First-principles data

Q: What does DFT-r2SCAN give for gadolinium fluorosulfide (GdSF) [#129] (calculated at 600 K)?
A: The phonon thermal conductivity is 2.5 W/m·K, the monoisotopic lattice thermal conductivity is 2.5 W/m·K, the lattice thermal conductivity κL for 100 nm grains is 2.1 W/m·K, the phonon thermal diffusivity is 1.0 mm²/s, the volumetric specific heat at constant volume is 2.40 MJ/(m³ K) and the anharmonic linewidth/frequency (heat-capacity-weighted, %) is 5.2.

Task: estimate the DFT-r2SCAN result for MnV₃S₈ [#186] (calculated at 600 K).
Answer: lattice thermal conductivity along the a axis 2.0 W/m·K, lattice thermal conductivity along the b axis 2.0 W/m·K and lattice thermal conductivity along the c axis 2.0 W/m·K

Q: What does r2SCAN+U give for Cu₂NiSnO₄ [#10] (calculated at 300 K)?
A: The lattice thermal conductivity along the a axis is 15 W/m·K, the lattice thermal conductivity along the b axis is 17 W/m·K and the lattice thermal conductivity along the c axis is 34 W/m·K.

Task: estimate the r2SCAN+U result for CrGeNbO₆ [#102] (calculated at 300 K).
Answer: lattice thermal conductivity along the a axis 14 W/m·K, lattice thermal conductivity along the b axis 14 W/m·K and lattice thermal conductivity along the c axis 14 W/m·K

Q: What does DFT-r2SCAN give for LiGaS2 [Pna21] (at 300 K)?
A: The phonon thermal conductivity is 12 W/m·K, the monoisotopic lattice thermal conductivity is 12 W/m·K, the lattice thermal conductivity κL for 100 nm grains is 6.0 W/m·K, the phonon thermal diffusivity is 6.7 mm²/s, the volumetric specific heat at constant volume is 1.79 MJ/(m³ K) and the anharmonic linewidth/frequency (heat-capacity-weighted, %) is 0.87.
In the lab, it shows a thermal conductivity of 8.44 W/(m K) (along a, 296.5 K, laser flash).

Task: estimate the DFT-r2SCAN result for ZnPdScO₄ [#15] (calculated at 600 K).
Answer: lattice thermal conductivity along the a axis 10 W/m·K, lattice thermal conductivity along the b axis 8.8 W/m·K and lattice thermal conductivity along the c axis 8.7 W/m·K

Task: estimate the r2SCAN+rVV10 result for CaBiSe₂F [#129] (calculated at 300 K).
Answer: lattice thermal conductivity along the a axis 3.5 W/m·K, lattice thermal conductivity along the b axis 3.5 W/m·K and lattice thermal conductivity along the c axis 0.72 W/m·K

Q: What does DFT-r2SCAN give for magnesium orthotellurate (Mg₃TeO₆) [#146] (calculated at 600 K)?
A: The lattice thermal conductivity along the a axis is 5.4 W/m·K, the lattice thermal conductivity along the b axis is 5.4 W/m·K and the lattice thermal conductivity along the c axis is 5.1 W/m·K.

Task: estimate the DFT-r2SCAN result for BaCuO2 [Cmcm] (at 600 K).
Answer: phonon thermal conductivity 1.9 W/m·K, monoisotopic lattice thermal conductivity 1.9 W/m·K, lattice thermal conductivity κL for 100 nm grains 1.7 W/m·K, phonon thermal diffusivity 0.76 mm²/s, volumetric specific heat at constant volume 2.46 MJ/(m³ K) and anharmonic linewidth/frequency (heat-capacity-weighted, %) 6.9

Q: What does DFT-r2SCAN give for chalcopyrite BeGeP₂ (calculated at 600 K)?
A: The lattice thermal conductivity along the a axis is 30 W/m·K, the lattice thermal conductivity along the b axis is 30 W/m·K and the lattice thermal conductivity along the c axis is 32 W/m·K.

Q: What does r2SCAN+U give for Ca₂MgFe(CO₃)₄ [#2] (calculated at 300 K)?
A: The lattice thermal conductivity along the a axis is 4.4 W/m·K, the lattice thermal conductivity along the b axis is 3.8 W/m·K and the lattice thermal conductivity along the c axis is 3.8 W/m·K.

Q: What does r2SCAN+rVV10 give for Ca₃BiN [#194] (calculated at 300 K)?
A: The lattice thermal conductivity along the a axis is 2.7 W/m·K, the lattice thermal conductivity along the b axis is 2.7 W/m·K and the lattice thermal conductivity along the c axis is 11 W/m·K.